Simulation summary

W3MoC4 [Pmm2]
functional: LAK
remark: doubtful: it includes the strain energy of another functional's geometry
E_form: -0.15 eV atom⁻¹

Mg4SSe2Te [R3m]
functional: HSE
atomic volume: 27.1 A^3/atom

AlInSc2N4 [Cmmm]
functional: mTASK
harmonic mean of the directional hole effective masses: 0.367 m₀

AlZnPS [R3m]
functional: PET-OMat-S (machine-learned potential)
elastic stiffness c44: 37.01 GPa
ν (Hill average): 0.265
longitudinal wave velocity of the polycrystalline aggregate: 6.404 km s⁻¹
polycrystalline shear wave velocity: 3.621 km s⁻¹
θD^el: 437.9 K

Rh2NiAl3 [P4/mmm]
functional: OFR2
near-Fermi-level density of states (DOS, window half-width ≈ 0.4 eV): 0.392 states/eV per atom

ScBi2O4F [C2/m]
functional: r2SCAN+D3(BJ)-ATM
remark: without LO-TO splitting
highest-frequency Γ mode without LO–TO splitting: 546 cm-1

Ga2BaO4 [P2_1], in the SrGa2O4 lattice
functional: DD-r2SCANH
theoretical min. direct gap: 6.664 eV

Be3PbS3Se [P3m1]
functional: r²SCAN
remark: without LO-TO splitting
highest-frequency Γ mode without LO–TO splitting: 534 cm-1

ordered Cd0.6Zn0.4Te [R3m]
functional: Stillinger-Weber (force field)
GH: 20.33 GPa
Hill-averaged Young's modulus: 53.37 GPa
elastic stiffness c11: 81.56 GPa
elastic stiffness c12: 35.38 GPa
elastic stiffness c13: 30.08 GPa
elastic stiffness c33: 74.03 GPa

ZnGaInO4 [R3m], uniaxial strain ε = +1% along [0001]
functional: GGA-PBEsol
min. optical phonon freq. at Γ (imag. as negative): 86.33 cm-1
directionally averaged lattice thermal conductivity κL at 300 K: 20.89 W m⁻¹ K⁻¹
κL perpendicular to c at 300 K: 23.30 W m⁻¹ K⁻¹
κL,c(300 K): 16.06 W m⁻¹ K⁻¹
isotropic average of the lattice thermal conductivity tensor at 300 K in the absence of isotopic disorder: 21.31 W m⁻¹ K⁻¹

PbB2GeO6 [R-3]
functional: optB88-vdW
min. optical phonon freq. at Γ (imag. as negative): 94.80 cm-1

RuGa2 [Fddd], at 3 GPa
functional: r²SCAN
length of lattice vector a: 4.701 angstrom
b lattice parameter: 8.131 angstrom
c-axis length: 8.654 angstrom
ρ_calc: 9.658 g/cc
mean nearest-neighbor separation: 2.548 angstrom
minimum first-shell coordination distance d_min of Ru: 2.548 angstrom
measured: RuGa2 (orthorhombic TiSi2 type, Fddd): a = 8.19, c = 8.712 Å (ceramic, powder XRD, on the paper's own axes)

GaInK2H4 [Amm2]
functional: r²SCAN
static dielectric constant: 8.9

ZnCsAs [C2/m], pressurized to 1 GPa
functional: MS0
atomic volume: 31.8 A^3/atom

MgBa2Se2I2 [I4/mmm], in the Ba2MgS2I2 lattice
functional: HSE
theoretical bandgap: 2.39 eV

β-TiBr3 [P6_3/mcm], pressurized to 2 GPa
functional: LDA
remark: doubtful: the average over energy may be far from the value at the Fermi level itself, and can even change the other way
near-Fermi-level density of states (DOS, window half-width ≈ 0.2 eV): 0.966 states/eV per atom

SrMo2Ge2C [P4/mmm]
functional: GGA-PBEsol
theoretical bandgap: 0.00 eV

ordered Sn0.25Si0.25Ge0.5 [P-4m2], under biaxial strain of -1.5% in the (001) plane
functional: GFN1-xTB (tight binding)
energy relative to the unstrained structure: 2.866 meV atom⁻¹
mean in-plane normal stress in the tension-positive convention: -1.187 GPa

rock-salt SnSe [Fm-3m], -1.5% uniaxial strain along [111]
functional: r²SCAN
atomic volume: 27.1 A^3/atom
measured: unstrained SnSe (Fm-3m): volume 27.27 Å³/atom (diffraction)

GaNiBa [P6_3/mmc]
functional: r2SCAN+rVV10
E_form: -0.22 eV atom⁻¹

ordered Hg0.2Zn0.8Te [I-4m2]
functional: SevenNet-0 (machine-learned potential)
elastic stiffness c44: 18.89 GPa
ν (Hill average): 0.348
longitudinal wave velocity of the polycrystalline aggregate: 3.176 km s⁻¹
polycrystalline shear wave velocity: 1.533 km s⁻¹
θD^el: 163.5 K

Tl2AlIr3Mn3Ta3 [Imm2]
functional: r2SCAN+rVV10
atomic volume: 15.1 A^3/atom

W2Al2S5O3 [P1]
functional: GGA-PBEsol
mean separation ⟨d⟩ between sulfur and its 3 closest neighbors: 2.381 angstrom

RbMg4P2As [P4/mmm]
functional: AM05
atomic volume: 25.0 A^3/atom